When Na₂CdGe₂Se₆ [#9] (geometry optimized at the r²SCAN+rVV10 level) is calculated with G₀W₀@PBE, the calculated E_g is 2.70 eV.
We ran vdW-DF3-opt2 on Cs3As [P63cm] and found that its atomic volume is 45.6 A^3/atom. In the lab, it shows a volume of 46.77 Å³/atom (293 K, diffraction).
We ran AM05 on thallium gallium telluride (TlGaTe₂) [#140] and found that its calculated direct band gap is 0.38 eV.
We ran r²SCAN on beta-manganese(II) sulfide (remark: with HSE06's ε∞) and found that its highest zone-center phonon frequency with LO-TO splitting is 349 1/cm and its LO phonon frequency at Γ is 349 1/cm.
When Ba3MgSb2O9 [P63/mmc] is calculated with HSE, the calculated direct band gap is 4.93 eV.
When Sr2CaWO6 [P21/c] is calculated with r²SCANh, the length of lattice vector a is 5.751 Å, the lattice parameter b is 5.862 Å, the lattice parameter c is 10.008 Å and the beta is 125.24 degrees. As measured, it has a = 5.77, b = 5.854 Å (powder X-ray diffraction, on the paper's own axes).
When full-Heusler Co₂TiSi is calculated with GGA-PBEsol, the spin magnetic moment of Co is 0.98 Bohr magnetons and the spin magnetic moment of Ti is 0.02 Bohr magnetons.
When AlB2-type hafnium diboride [#191] is calculated with r²SCAN+rVV10, the elastic tensor component C33 is 463 GPa, the elastic tensor component C44 is 274 GPa and the elastic tensor component C66 is 281 GPa.